Computed values

With r²SCAN, we obtain for the (01-12) surface of B6P (R-3m) a γ_surf of 2.71 J/m^2.
Calculations on Cr2O4Si (Fddd) with r²SCAN yield a magnetization M of 0.00 Bohr magnetons per atom.
Calculations on Mo3Al2C (P4132) (temperature: 300) with self-consistent phonons (a learned potential corrected by r²SCAN, on DFT's structure as the potential relaxed it when warm) yield a minimum static SCPH frequency in the supercell at 300 K with a machine-learned potential corrected to r2SCAN of -26 1/cm, a SCPH static frequency of the lowest cell-doubling phonon at 300 K with an r2SCAN-corrected MLIP of 36 1/cm, a static frequency of the lowest Γ-point optical phonon at 300 K from SCPH with an r2SCAN-corrected potential of -26 1/cm, a lattice anharmonicity σ for thermal plus zero-point displacements at 300 K by SCPH with an r2SCAN-corrected machine-learning force field of 0.25, a V(300 K) from SCPH with an ML potential corrected to r²SCAN of 13.55 Å3/atom and a vibrational free energy F_vib at T = 300 K (SCPH, r²SCAN-corrected ML potential) of 13.5 meV/atom.
Calculations on Ca5O6V (C2/m) with HSE (remark: without scattering by spins) yield a lattice thermal conductivity along the a axis at 300 K from the Boltzmann transport equation with HSE06 of 16.25 W/m-K, a κ_lat along the b axis at 300 K from the phonon Boltzmann equation in HSE06 of 15.53 W/m-K, a c-axis κ_l at T = 300 K obtained by solving the BTE at the HSE06 level of 16.72 W/m-K, an average isotopically pure lattice thermal conductivity at 300 K (BTE, HSE06) of 16.11 W/m-K and a maximum directional lattice thermal conductivity κ_lat at T = 300 K (BTE with HSE06 force constants) of 17.31 W/m-K.
With r²SCAN, we obtain for BiCaSc (P4/nmm) a magnetization M of 0.00 Bohr magnetons per atom.
In experiments on S3Zr (P21/m), the band gap is 1.91 eV. With HSE, we obtain for S3Zr (P2_1/m) a calculated band gap E_g of 1.98 eV.
Calculations on La6MoO12 (R-3) with HSE yield a calculated band gap E_g of 3.72 eV.
With r²SCAN with the gap of HSE06, with independent particles, we obtain for chalcopyrite AgAlTe2 a k_film(193 nm) of 2.16 and an index of refraction of the film at 193 nm of 1.74.